DFT results

## ReAg in Pm-3m
PBE results
density of states within about 0.2 eV of the Fermi level: 0.975 states/eV per atom
mean Fermi velocity: 4.882 10⁵ m/s

## AgCrO2 in P2/m
PBEsol results
mean distance from the Ag site to its 6 nearest neighbours: 2.632 Å

## InTe, sheet
PBE+D2 results
electron affinity: 3.79 eV

## karelianite (vanadium trioxide), +3% [0001] uniaxial strain
PBE results
lattice constant a: 4.911 Å
lattice constant c: 14.76 Å
density: 4.844 g/cm³
mean distance to the nearest neighbour: 1.981 Å
shortest distance from O to its first shell of neighbours: 1.981 Å
longest distance from O to its first shell of neighbours: 2.098 Å
measured: unstrained V2O3 (corundum, R-3c): a = 4.952, c = 14.005 Å (298 K), density 4.87 g/cm³ (given as specific gravity)

## PbSnO<sub>2</sub>S in P4/mmm
MACE-MPA-0 (machine-learned potential) results
volume: 17.8 Å³ per atom

## gallia in R3m
PBEsol results
lowest optical phonon at the zone centre (negative if imaginary): 124.5 cm⁻¹
mean electronic relative permittivity: 4.374
long-wavelength refractive index (mean over directions): 2.091
measured: Ga2O3 (C2/m): refractive index 1.88 (single crystal, at 980 nm, higher of two values); Ga2O3 (β, C2/m): electronic permittivity 3.6

## Ta<sub>3</sub>NbO<sub>10</sub> in Pm, under biaxial strain of +4.5% in the (100) plane
PBEsol results
theoretical smallest direct gap: 1.933 eV

## HfNbNi<sub>2</sub> in P4/mmm, at a pressure of 9 GPa
PET-OMat-S (machine-learned potential) results
lowest optical phonon at the zone centre (negative if imaginary): 103.0 cm⁻¹

## MgGeO2 in P4mm
HSE06@PBE results
theoretical smallest direct gap: 2.297 eV

## hafnium zirconate in Pc
PBE results
formation energy: -3.49 eV per atom

## Cs2SnPbCl6 in P4/mmm
LDA results
bulk modulus: 30 GPa

## indium(II) selenide, sheet, +2% uniaxial strain along the shortest lattice vector
PBE results
mean electron effective mass: 0.38 electron masses

## PtPdTe2S2 in Pm, +1.6% biaxial strain in the (001) plane, other dimensions held
rev-vdW-DF2 results
density of states within about 0.2 eV of the Fermi level: 0.365 states/eV per atom
energy relative to the unstrained cell: 5.061 meV/atom
mean in-plane stress, positive in tension: 2.410 GPa

## TaNb<sub>3</sub>C<sub>4</sub> in P-6m2
PBE results
density: 7.968 g/cm³
mean distance to the nearest neighbour: 2.148 Å
lattice constant a: 3.720 Å
lattice constant c: 8.829 Å
mean distance from the C site to its 4 nearest neighbours: 2.162 Å

## GaAlAsSb in R3m
LDA results
formation energy: -0.24 eV per atom

## YTlOSe in Pmm2
PBE results
hole mass (harmonic mean over directions): 0.551 m_e

## Ge<sub>2</sub>Ga<sub>2</sub>Te<sub>5</sub> in R3m, +1.5% (0001) biaxial strain, out-of-plane dimension fixed
rev-vdW-DF2 results
remark: doubtful: the result may have an error that comes from the set-up or the analysis
longest distance from Ge to its first shell of neighbours: 3.141 Å

## Heusler Co<sub>2</sub>MnGe
PBE results
net magnetic moment: 1.25 μB per atom
measured: saturation moment per atom 1.23 μB (Heusler)

## GeSi4C5 in R3m
optB88-vdW results
hole mass (harmonic mean over directions): 0.527 m_e

## LuNiP in P6<sub>3</sub>/mmc
PBE results
largest spin moment on one atom: 0.000 μB

## Cu<sub>4</sub>ClI<sub>3</sub> in Cm
GFN1-xTB (tight binding) results
transverse speed of sound in a polycrystal: 1.788 km/s
elastic Debye temperature: 198.7 K

## InTaS<sub>2</sub>Se<sub>2</sub> in Pm, under biaxial strain of -0.5% in the (100) plane
PBE+D3(BJ) results
lattice constant a: 5.833 Å
lattice constant b: 3.598 Å
lattice constant c: 6.650 Å
density: 6.166 g/cm³
mean distance to the nearest neighbour: 2.522 Å
shortest distance from Ta to its first shell of neighbours: 2.405 Å

## Cd<sub>4</sub>SeTe<sub>3</sub> in Cm
bond-order (force field) results
energy relative to the Pm structure: 1.39 meV/atom

## gallium(III) phosphide in R-3m, under biaxial strain of +1% in the (11-20) plane
r2SCAN+D4 results
energy relative to the unstrained cell: 2.430 meV/atom
mean in-plane stress, positive in tension: 1.912 GPa

## carborundum in P3m1
PBE+D3(BJ) results
volume: 10.3 Å³ per atom
measured: SiC (R3m): volume 10.33 Å³/atom (diffraction)

## Sc2GaN3 in P3m1, on the lattice of In2GaN3
PBEsol results
bulk modulus: 118 GPa

## Ge<sub>7</sub>C in C2/m, under biaxial strain of +2.25% in the (001) plane
PBEsol results
longest distance from C to its first shell of neighbours: 2.123 Å
strain normal to the (001) plane: -1.375 %

## TiNbRu<sub>2</sub> in P4/mmm
r²SCAN results
volume: 15.1 Å³ per atom

## TaAlN<sub>2</sub> in P-3m1
r²SCAN results
density of states within about 0.2 eV of the Fermi level: 0.201 states/eV per atom
mean Fermi velocity: 5.432 10⁵ m/s

## SrAl<sub>2</sub>TiO<sub>6</sub> in P4/mmm, using the SrAl<sub>2</sub>ZrO<sub>6</sub> cell parameters
PBE results
hole mass (harmonic mean over directions): 0.640 m_e

## CuSnO<sub>2</sub> in P4mm, under uniaxial strain of +4.5% in the [001] direction, other dimensions fixed
WC results
theoretical band gap: 0.00 eV

## AgCuCl2 in R3m
PBE results
mean electron effective mass: 0.20 electron masses